First-principles data

formula; symmetry; experiment; theory; volume per atom [Å³/atom]
Rb2LiAlF6; P4/mmm, #123; -; r²SCAN0; 13
LiCaC2N; R3m, #160; -; r²SCAN+rVV10; 13
La3S4; I-43d; volume 23.76 Å³/atom (diffraction); PBE; 24
LiMg2CoH4; I-42m, #121; -; PBE; 9
FeB3O6; R-3c, #167; -; r²SCAN+U; 11
SrLaAlO4; Cmcm, #63; -; r2SCAN; 13
LaVO4; I41/a, #88; LaVO4 (P21/c): volume 13.91 Å³/atom (diffraction); PBE; 14
Ba2CoSe4; P2/m, #10; -; r²SCAN+rVV10; 32
RbFeSe2; C2/c, #15; -; r2SCAN; 30
Sr4Cr2Ru2O11; I4mm; -; r2SCAN; 13
PbSnTe2; R3m, #160; -; r2SCAN; 34
NaRhGeO4; Pmmn, #59; -; r2SCAN; 12
Ba2LaNbO6; C2/m; volume 16.10 Å³/atom (diffraction); PBE; 16
BeAlBS4; Pnma, #62; -; r²SCANh; 16
K3Ru4P5; C2/m, #12; -; r²SCAN+rVV10; 21
Hf2BTe; P63/mmc; -; r2SCAN; 19
ordered Sr0.5Ca0.5MnGe; P4mm, #99; -; r2SCAN; 23
Al2VO3(OH)3; P212121, #19; -; r²SCAN+U+rVV10; 7
GeTa2MoO10; Cm, #8; -; r2SCAN; 17
CoRh2Se4; Fd-3m, #227; -; r2SCAN; 20
Fe6Si2P; P-62m, #189; -; r2SCAN; 11
LaScHfO5; C2/c; -; PBE; 15
Mn5SiC2; Cmcm, #63; -; r2SCAN; 11
Mn2PtO6; P42/mnm, #136; -; r²SCAN+U; 10